Simulation summary

LDA gives Al3PAs2 (space group P3m1, no. 156) a calculated electronic band gap of 1.2 eV.

r²SCANh gives Na2InYIBr5 (space group P1, no. 1) (same cell size and shape as Na2InSbIBr5) a calculated electronic band gap of 4.0 eV.

r2SCAN gives NiAlAs (space group F-43m, no. 216) a calculated electronic band gap of 0.0 eV.

r2SCAN gives Hf2GaSb3 (space group P-4m2, no. 115) (at a pressure of 4.5 GPa) a mean atomic volume of 21 Å³/atom.

TASK gives In4AlP4As (space group Imm2, no. 44) (under biaxial strain of -1.5% in the (010) plane) a calculated electronic band gap of 1.9 eV.

Experiment gives SO2 (Aea2) at ambient pressure a highest zone-centre phonon of 1322 cm⁻¹ (infrared absorption). HSE06+D3 gives sulfur dioxide (space group Aea2, no. 41) (at a pressure of 2 GPa) (remark: without LO-TO splitting) a maximum zone-center phonon frequency (no LO-TO splitting) of 1345 1/cm.

r2SCAN gives Zr4CN (space group Cmmm) a density of 6.501 g/cc, a mean nearest-neighbor separation of 2.288 angstrom, a unit-cell edge length a of 7.702 angstrom, a length of lattice vector b of 7.725 angstrom, a cell parameter along the c axis of 3.357 angstrom and a mean distance d_avg of the 3 nearest atoms from the Zr site of 2.294 angstrom.

HISS predicts that Ti3Pt2CoAl3 (space group P-62m, no. 189) has a calculated electronic band gap of 0.0 eV.